DFT results

formula & space group & system & method & result & lab value \\
\hline
Mo$_{5}$N$_{4}$ & P3m1, No. 156 & - & r2SCAN meta-GGA & calculated band gap 0.0 eV & - \\
Al2CO5 & P2 & - & r2SCAN+rVV10 & volume 10 Å³ per atom & - \\
BiPd$_{2}$ZrS$_{6}$ & Pm, No. 6 & - & r2SCAN+rVV10 & density 5.41 g/cm³; energy above competing phases 63 meV/atom; cohesive energy 4.38 eV/atom & - \\
Nb2SiO5 & C2/c & - & r2SCAN meta-GGA & energy of formation -2.7 eV per atom & - \\
PtTi$_{4}$N$_{3}$ & P6$_{3}$/mmc, No. 194 & - & r2SCAN meta-GGA & energy of formation -1.7 eV per atom & - \\
Ta$_{2}$WO$_{7}$ & C2/m, No. 12 & - & r2SCAN+rVV10 & density 8.10 g/cm³; energy above competing phases 87 meV/atom; cohesive energy 7.25 eV/atom; states at Fermi level 0.13 per eV per atom & - \\
Ge$_{2}$ON$_{2}$ & Cmc2$_{1}$, No. 36 & - & r2SCAN meta-GGA & volume 14 Å³ per atom & volume = 13.68 Å³/atom (diffraction) \\
Li$_{3}$Cu$_{2}$Mg$_{2}$Cr$_{3}$O$_{10}$ & C2/m, No. 12 & - & r2SCAN+U & volume 9 Å³ per atom & - \\
Sr$_{3}$La$_{2}$As$_{4}$ & R3, No. 146 & - & r2SCAN meta-GGA & volume 30 Å³ per atom & - \\
Y9Sb7O24 & R3m & - & r2SCANh & calculated least direct gap 3.86 eV; calculated band gap with spin-orbit coupling 3.85 eV; density 5.50 g/cm³; energy above competing phases 46 meV/atom & - \\
NaAlO2 & I-42d & - & r2SCAN+rVV10 & energy of formation -2.8 eV per atom & NaAlO2 (Pna21): formation enthalpy = -1137.3 kJ/mol (298 K) \\
Sr$_{6}$Ni$_{3}$O$_{11}$ & Immm, No. 71 & - & r2SCAN meta-GGA & density 5.50 g/cm³; cohesive energy 5.08 eV/atom & - \\
NiCu4P2 & Cmcm & - & r2SCAN+rVV10 & energy of formation -0.2 eV per atom & - \\
Ta$_{5}$N$_{3}$ & P6$_{3}$/mmc, No. 194 & - & r2SCAN meta-GGA & density 15.40 g/cm³; energy above competing phases 202 meV/atom; cohesive energy 7.68 eV/atom; states at Fermi level 0.50 per eV per atom & - \\
Al$_{2}$S$_{3}$ & R-3c, No. 167 & - & DFT (PBEsol) & energy of formation -1.1 eV per atom & Al2S3 (P61): formation enthalpy = -724 kJ/mol (single crystal, 298 K) \\
IrAsO$_{5}$ & C2/m, No. 12 & - & r2SCAN+rVV10 & density 6.28 g/cm³; energy above competing phases 176 meV/atom; cohesive energy 4.44 eV/atom; states at Fermi level 0.17 per eV per atom & - \\
ZrIBr & R3m, No. 160 & - & r2SCAN+D4 & energy of formation -1.2 eV per atom & - \\
Co$_{4}$Pt$_{3}$Sb & R-3m, No. 166 & - & r2SCAN meta-GGA & largest atomic moment 2.06 μB; magnetisation 0.00 T; size of the spin polarisation at Fermi level 0.00 %; lead of parallel spins over the best other order -6 meV per magnetic atom & - \\
Ga$_{2}$Te & C2/m, No. 12 & - & r2SCAN+rVV10 & density 5.49 g/cm³; energy above competing phases 31 meV/atom; cohesive energy 3.10 eV/atom; states at Fermi level 0.11 per eV per atom & - \\
Bi$_{2}$GaSnTe$_{6}$ & R-3m, No. 166 & - & r2SCAN+rVV10 & volume 31 Å³ per atom & - \\
Ni5Zn & P-62m & (0001) surface & r2SCAN meta-GGA & surface energy 1.9 J/m² & - \\
BiSbO2Se & I4mm & - & r2SCAN+rVV10 & volume 18 Å³ per atom & - \\
ordered LiIn$_{0.5}$Al$_{0.5}$Te$_{2}$ & Pc, No. 7 & - & r2SCAN+rVV10 & net moment 0.0 μB per atom & - \\
NiPd5 & P-6m2 & - & r2SCAN meta-GGA & density 11.34 g/cm³; energy above competing phases 34 meV/atom; cohesive energy 4.17 eV/atom; states at Fermi level 1.04 per eV per atom & - \\
ScAl(OH)$_{2}$F$_{4}$ & Imma, No. 74 & - & HSE06 hybrid DFT & calculated least direct gap 7.30 eV; density 2.15 g/cm³; energy above competing phases 37 meV/atom & - \\
PO & P-3m1, No. 164 & - & r2SCAN+rVV10 & shear modulus 19 GPa; Young's modulus 44 GPa & - \\
MnFeSn & Pnma, No. 62 & - & r2SCAN meta-GGA & density 7.90 g/cm³; cohesive energy 3.66 eV/atom; states at Fermi level 0.393 per eV per atom & - \\
Co3Se4 & P-31m & - & r2SCAN meta-GGA & density 6.94 g/cm³; energy above competing phases 42 meV/atom; cohesive energy 3.77 eV/atom; states at Fermi level 0.23 per eV per atom & Co3Se4 (bornhardtite, Fd-3m): density = 6.17 g/cm³ \\
K$_{6}$Be$_{4}$O(CO$_{3}$)$_{6}$ & R-3, No. 148 & - & r2SCAN meta-GGA & volume 14 Å³ per atom & volume = 14.10 Å³/atom (diffraction) \\
CrGa$_{4}$Ge & C2/m, No. 12 & - & r2SCAN meta-GGA & volume 19 Å³ per atom & - \\
TaV$_{2}$In & R-3m, No. 166 & - & r2SCAN meta-GGA & density 9.68 g/cm³; energy above competing phases 59 meV/atom; cohesive energy 4.98 eV/atom; states at Fermi level 0.42 per eV per atom & - \\
Cr$_{2}$NbN$_{2}$ & P-3, No. 147 & - & r2SCAN+rVV10 & shear modulus 105 GPa; Young's modulus 259 GPa & - \\